DFT results

ordered Cd₀.₆Zn₀.₄S₀.₂Te₀.₈ (R3m, No. 160) | Stillinger-Weber (force field) | bulk modulus: 50 GPa
Pd₄Au₂Ag₃ (C2/m, No. 12) | PET-OMat-S (machine-learned potential) | bulk modulus: 129 GPa
K2MnBr4 (I4/mmm) | HSE06 (remark: not the ground state) | bulk modulus: 18 GPa
MgCoO₂ (Pmmm, No. 47) | rigid-ion Morse (force field) | bulk modulus: 163 GPa
MoPdPt (Cmmm) | HISS | bulk modulus: 260 GPa
C₆H₂₈N₆S₆Ge₂ (P-1, No. 2) | r²SCAN | bulk modulus: 17 GPa
HfSnS3Se (Pm) | rev-vdW-DF2 | bulk modulus: 33 GPa
Ga₂PN (Pmc2₁, No. 26) | GAM | bulk modulus: 104 GPa
W3Si2 (P4/mbm) | PET-OMat-S (machine-learned potential) | bulk modulus: 233 GPa
ordered Ba₀.₅Sr₀.₅SnSe₂ (P2/m, No. 10) | PET-MAD-S 1.6 (machine-learned potential) | bulk modulus: 45 GPa
La₂PtNi₃ (R-3m, No. 166), cell parameters taken from Ca₂PtNi₃ | HSE06 | bulk modulus: 162 GPa
KHI₂ (R-3m, No. 166) | AM05 | bulk modulus: 6 GPa
Cu2MnSiS3Se (Cm) | MACE-MPA-0 (machine-learned potential) | bulk modulus: 73 GPa
Sr₂ZrNbO₆ (C2/m, No. 12) | SevenNet-0 (machine-learned potential) | bulk modulus: 150 GPa
PtFeCo₆ (Cmmm, No. 65) | PET-OMat-S (machine-learned potential) | bulk modulus: 176 GPa
ordered In₀.₅Ga₂.₅PBi₂ (P3m1, No. 156) | MACE-MPA-0 (machine-learned potential) | bulk modulus: 45 GPa
scheelite-type BaWO₄ (I4₁/a, No. 88), C2/c before relaxation | PBEsol (remark: doubtful: a label or description may not fit the structure that was computed) | bulk modulus: 63 GPa; vs observed: bulk modulus 57 GPa (scheelite, powder x-ray diffraction under pressure)
ordered Cd₀.₆Hg₀.₄Se₀.₈Te₀.₂ (R3m, No. 160) | Stillinger-Weber (force field) | bulk modulus: 50 GPa
W₈Pt (I4/mmm, No. 139) | SevenNet-l3i5 (machine-learned potential) | bulk modulus: 289 GPa
Ag₂Cu₂TiS₄ (I-42m, No. 121) | PET-OMat-S (machine-learned potential) | bulk modulus: 59 GPa
ZrRhCuIn (F-43m, No. 216) | PET-OMat-S (machine-learned potential) | bulk modulus: 136 GPa
CaPt₂GeSi (P4/nmm, No. 129) | HSE06 | bulk modulus: 119 GPa
Al₈Sn (I4/mmm, No. 139) | PET-MAD-S 1.6 (machine-learned potential) | bulk modulus: 81 GPa
YSc₄InN₆ (P3m1, No. 156) | MACE-MPA-0 (machine-learned potential) | bulk modulus: 180 GPa